Calculated properties

With MACE-MPA-0 (machine-learned potential), we obtain for HfNbTi2O8 (P-4m2) a volume of 10.7 Å³/atom.
With PBE+D3(BJ), we obtain for CdI2-type NiTe$_2$ ((10$\bar{1}$0) in-plane biaxial strain of +0.75%) a volume of 22.0 Å³/atom. In experiments on unstrained NiTe2 (P-3m1), the volume is 22.94 Å³/atom (diffraction).
With rev-vdW-DF2, we obtain for W2SSeTe2 (P3m1) (at p = 0.5 GPa) a volume of 21.8 Å³/atom.
With CHGNet 0.3.0 (machine-learned potential), we obtain for ZrTiBa$_2$O$_6$ (No. 123) (external pressure of 12 GPa) a volume of 13.4 Å³/atom.
With PBEsol, we obtain for Na4AuTl3 (P-4m2) (remark: doubtful: it relaxed to a cell whose proportions differ from the given one's by over 8%) a volume of 24.1 Å³/atom.
With PBEsol, we obtain for SnHfW$_2$Te$_8$ (No. 12) a volume of 28.6 Å³/atom.
Calculations on MgSbBiS (No. 129) (external pressure of 3 GPa) with LDA yield a volume of 23.2 Å³/atom.
With PBE+D3(BJ), we obtain for SnGeGaSb$_3$Te$_8$ (No. 6) a volume of 28.9 Å³/atom.
Calculations on GaInAs$_2$ (No. 156) ((10$\bar{1}$0) in-plane biaxial strain of -2%) with PBE yield a volume of 26.0 Å³/atom.
With MACE-MPA-0 (machine-learned potential), we obtain for NbNi3 (Pmmn) a volume of 12.5 Å³/atom. As measured, NbNi3 (Pmmn) has a volume of 12.44 Å³/atom (diffraction).
Calculations on GaAlPSb (R3m) with r2SCAN yield a volume of 24.5 Å³/atom.
With r2SCAN, we obtain for willemite-II Si$_3$N$_4$ (uniaxially strained by -1% along [111]) a volume of 9.5 Å³/atom. Measurements on unstrained Si3N4 (P63/m) find a volume of 10.39 Å³/atom (200 K, diffraction).